DFT results

| Compound | Symmetry | System | Method | Remark | Heat of formation [eV/atom] | measured |
|---|---|---|---|---|---|---|
| TlCu₂Te₂ | I4/mmm, no. 139 | - | DFT (r2SCAN) | - | -0.19 | formation enthalpy -92.1 kJ/mol (at 298 K, by electromotive force measurements) |
| Cd2SeTe | R3m | - | optB88-vdW | doubtful: it includes the strain energy of another functional's geometry | -0.47 | - |
| ZrTi2N3 | Immm | - | DFT (PBE) | - | -1.70 | - |
| Pt₂Sn₂S₄TeSe₃ | - | nanosheet | rev-vdW-DF2 | doubtful: it includes the strain energy of another functional's geometry | -0.27 | - |
| Ti3Co2NiSi3 | Amm2 | - | DFT (r2SCAN) | doubtful: it includes the strain energy of another functional's geometry | -0.77 | - |
| ZnCdTe₂ | P3m1, no. 156 | - | PET-OMAD-S (machine-learned potential) | - | -0.37 | - |
| Al₄PSbAs₂ | I4̄, no. 82 | - | DFT (r2SCAN) | doubtful: it includes the strain energy of another functional's geometry | -0.54 | - |
| Cu₂Au | P3̄m1, no. 164 | - | DFT (PBE) | - | 0.04 | - |
| B1 InP | - | - | DFT (PBE) | - | 0.00 | InP (sphalerite, F-43m): formation enthalpy -0.477 eV/atom (298 K) |
| Hf2SSe2Te | P3m1 | - | optB88-vdW | doubtful: it includes the strain energy of another functional's geometry | -1.36 | - |
| InGaTe2 | R-3m | - | PET-MAD-S 1.6 (machine-learned potential) | - | -0.32 | - |
| WTi | Cmmm, no. 65 | - | DFT (PBEsol) | - | -0.03 | - |